Calculated properties

With EAM (force field), we obtain for Pd3Au [I4/mmm] a volume of 15.3 Å³/atom.
Calculations on Ti2CAs [P63/mmc] with PBEsol+DMFT yield a largest lasting moment of a d shell in the paramagnet of 0.070 μB, a largest instantaneous moment of a d shell of 1.559 μB and a mass enhancement of the quasiparticles of 1.091.
With r2SCAN+D3(BJ)-ATM, we obtain for A15 V3Si [Pm-3n] (-2% uniaxial strain along [110]) a volume of 12.6 Å³/atom. In experiments on unstrained V3Si (Pm-3n), the volume is 13.15 Å³/atom (diffraction).
With LDA, we obtain for In2BiAs [I-42d] a bulk modulus of 48 GPa.
Calculations on Zn2Mn2S3Te [Pm] with r2SCAN yield a mean distance from the Zn site to its 3 nearest neighbours of 2.363 Å.
With r2SCAN, we obtain for MoPt3Zn2 [P4/mmm] (remark: without LO-TO splitting) a top optical phonon of 227 cm-1.
Calculations on Sc2SbS [R3m] with PBEsol yield a bulk modulus of 81 GPa.
With r2SCAN, we obtain for MgPb2Sn3Te6 [C2/m] an energy of formation of -0.44 eV/atom.
With MACE-MPA-0 (machine-learned potential), we obtain for BaFeRhP2 [I-4m2] a lowest optical phonon at the zone centre (negative if imaginary) of 82.29 cm⁻¹.
Calculations on La2InCd [P4/mmm] with HSE06 (remark: without LO-TO splitting) yield a top optical phonon of 104 cm-1.
Calculations on Ba2Y2Ag2SeS5 [Cm] with MACE-MPA-0 (machine-learned potential) yield a shear modulus (Hill average) of 25.57 GPa, a Young's modulus (Hill average) of 65.91 GPa, a Poisson's ratio (Hill average) of 0.289, a longitudinal speed of sound in a polycrystal of 4.191 km/s, a transverse speed of sound in a polycrystal of 2.284 km/s and an elastic Debye temperature of 257.3 K.
With PET-OMAD-S (machine-learned potential), we obtain for Ba2AuBi [Fm-3m] (remark: without LO-TO splitting) a top optical phonon of 84 cm-1.